Simulation summary

PBE+D3(BJ) predicts that a sheet of ZrS2 (two layers, turned 180°, S over S) has a lattice parameter a of 3.642 Å, an average nearest-neighbour interatomic distance of 2.559 Å, an out-of-plane distance between the outermost atoms of 9.197 Å and a center-to-center interlayer distance of 6.276 Å.

PBE+D3(BJ) predicts that an atomically thin sheet of Ga2TeSe (bilayer, one layer rotated by 180°, Se directly above Ga) has a lattice parameter a of 3.933 Å, an average nearest-neighbour interatomic distance of 2.518 Å, an out-of-plane distance between the outermost atoms of 13.08 Å and a center-to-center interlayer distance of 8.160 Å.

DFT-PBE predicts that rhombohedral ScInN2 [R-3m] has a lattice parameter a of 3.283 Å, a unit-cell parameter c of 15.75 Å, a volumetric mass density of 6.366 g/cc, an average nearest-neighbour interatomic distance of 2.286 Å and an average distance from Sc to its 6 nearest neighbors of 2.265 Å.

PBE+D3(BJ) predicts that an atomically thin sheet of bismuth selenide (Bi2Se3) has a lattice parameter a of 4.117 Å, an average nearest-neighbour interatomic distance of 2.899 Å and an out-of-plane distance between the outermost atoms of 7.045 Å.

DFT-r2SCAN predicts that hexagonal YAuGe [P63mc] has a lattice parameter a of 4.420 Å, a unit-cell parameter c of 7.415 Å, a volumetric mass density of 9.491 g/cc, an average nearest-neighbour interatomic distance of 2.735 Å and an average distance from Ge to its 10 nearest neighbors of 2.997 Å. Measurements on it find a = 4.41, c = 7.309 Å (diffraction).

DFT-PBEsol predicts that tetragonal tungsten trioxide (WO3) [P4/nmm] has a lattice parameter a of 5.332 Å, a unit-cell parameter c of 3.924 Å, a volumetric mass density of 6.903 g/cc, an average nearest-neighbour interatomic distance of 1.834 Å and an average distance from W to its 6 nearest neighbors of 1.921 Å. In the lab, it shows a = 5.25, c = 3.915 Å (tetragonal, above 700 °C). In the lab, WO3 (monoclinic, P21/c) shows a density of 7.2 g/cm³.

DFT-PBEsol predicts that rutile TiO2 [P42/mnm] has a lattice parameter a of 4.594 Å, a unit-cell parameter c of 2.943 Å, a volumetric mass density of 4.271 g/cc, an average nearest-neighbour interatomic distance of 1.944 Å and an average distance from Ti to its 6 nearest neighbors of 1.955 Å. Experiment gives it a = 4.594, c = 2.959 Å (rutile) and a density of 4260 kg/m³ (rutile, 298 K).

PBE+D3(BJ) predicts that an atomically thin sheet of WSSe (bilayer, one layer rotated by 180°, Se directly above S) has a lattice parameter a of 3.217 Å, an average nearest-neighbour interatomic distance of 2.454 Å, an out-of-plane distance between the outermost atoms of 10.07 Å and a center-to-center interlayer distance of 6.806 Å.

DFT-PBEsol gives monoclinic Sn4S2SeTe [Pm] a lattice parameter a of 4.527 Å, a b-axis lattice constant of 4.115 Å, a unit-cell parameter c of 11.37 Å, a volumetric mass density of 5.844 g/cc, an average nearest-neighbour interatomic distance of 2.685 Å and a conventional unit-cell parameter β of 90.53 °.

rev-vdW-DF2 predicts that an atomically thin sheet of GeBi2Te4 has a lattice parameter a of 4.334 Å, an average nearest-neighbour interatomic distance of 3.038 Å and an out-of-plane distance between the outermost atoms of 11.08 Å.

DFT-PBE predicts that tetragonal CoNiCu2 [P4mm] has a lattice parameter a of 2.520 Å, a unit-cell parameter c of 7.191 Å, a volumetric mass density of 8.895 g/cc, an average nearest-neighbour interatomic distance of 2.482 Å and an average distance from Ni to its 12 nearest neighbors of 2.504 Å.

PBE+D3(BJ) predicts that an atomically thin sheet of In2SeS (bilayer, parallel stacking, Se above a hollow site) has a lattice parameter a of 3.939 Å, an average nearest-neighbour interatomic distance of 2.593 Å, an out-of-plane distance between the outermost atoms of 13.46 Å and a center-to-center interlayer distance of 8.189 Å.

PBE+D3(BJ) gives an atomically thin sheet of AsSbSe2Te (bilayer, one layer rotated by 180°, Se directly above As) a lattice parameter a of 3.962 Å, an average nearest-neighbour interatomic distance of 2.773 Å, an out-of-plane distance between the outermost atoms of 16.55 Å and a center-to-center interlayer distance of 9.596 Å.

rev-vdW-DF2 gives an atomically thin sheet of NiSO a lattice parameter a of 3.067 Å, an average nearest-neighbour interatomic distance of 2.045 Å and an out-of-plane distance between the outermost atoms of 2.146 Å.

PBE+D3(BJ) gives an atomically thin sheet of cadmium chloride (CdCl2) (bilayer, parallel stacking, Cl above subsurface Cl) a lattice parameter a of 3.837 Å, an average nearest-neighbour interatomic distance of 2.649 Å, an out-of-plane distance between the outermost atoms of 8.796 Å and a center-to-center interlayer distance of 5.885 Å.

PBE+D3(BJ) gives an atomically thin sheet of BiSbSeTe2 (bilayer, 0° twist, Te atop Bi) a lattice parameter a of 4.224 Å, an average nearest-neighbour interatomic distance of 2.976 Å, an out-of-plane distance between the outermost atoms of 17.58 Å and a center-to-center interlayer distance of 10.22 Å.

PBE+D3(BJ) predicts that Sn2SSe3 [P3m1] has a lattice parameter a of 3.798 Å, a unit-cell parameter c of 11.91 Å, a volumetric mass density of 5.654 g/cc, an average nearest-neighbour interatomic distance of 2.687 Å and an average distance from Sn to its 6 nearest neighbors of 2.694 Å.

PBE+D3(BJ) gives a sheet of InSe a lattice parameter a of 4.022 Å, an average nearest-neighbour interatomic distance of 2.660 Å and an out-of-plane distance between the outermost atoms of 5.389 Å.

PBE+D3(BJ) gives an atomically thin sheet of BiSbSe2Te (bilayer, one layer rotated by 180°, Se directly above Te) a lattice parameter a of 4.141 Å, an average nearest-neighbour interatomic distance of 2.898 Å, an out-of-plane distance between the outermost atoms of 17.05 Å and a center-to-center interlayer distance of 9.812 Å.

DFT-PBEsol predicts that Ag2GaAlSe4 [I-4] has a lattice parameter a of 5.914 Å, a unit-cell parameter c of 11.06 Å, a volumetric mass density of 5.393 g/cc, an average nearest-neighbour interatomic distance of 2.458 Å and an average distance from Se to its 4 nearest neighbors of 2.510 Å.

r²SCAN+D3(BJ) gives monoclinic HfSSe [C2/m] a lattice parameter a of 13.66 Å, a b-axis lattice constant of 3.679 Å, a unit-cell parameter c of 6.370 Å, a volumetric mass density of 6.733 g/cc, an average nearest-neighbour interatomic distance of 2.576 Å and a conventional unit-cell parameter β of 116.9 °.

PBE+D3(BJ) gives an atomically thin sheet of tin diselenide (SnSe2) a lattice parameter a of 3.825 Å, an average nearest-neighbour interatomic distance of 2.728 Å and an out-of-plane distance between the outermost atoms of 3.203 Å.

rev-vdW-DF2 gives an atomically thin sheet of cobalt ditelluride (CoTe2) (bilayer, parallel stacking, Te above subsurface Te) a lattice parameter a of 3.701 Å, an average nearest-neighbour interatomic distance of 2.535 Å, an out-of-plane distance between the outermost atoms of 8.358 Å and a center-to-center interlayer distance of 5.584 Å.

rev-vdW-DF2 gives trigonal WMoSe2Te2 [P3m1] a lattice parameter a of 3.418 Å, a unit-cell parameter c of 13.53 Å, a volumetric mass density of 8.405 g/cc, an average nearest-neighbour interatomic distance of 2.613 Å and an average distance from Se to its 3 nearest neighbors of 2.557 Å.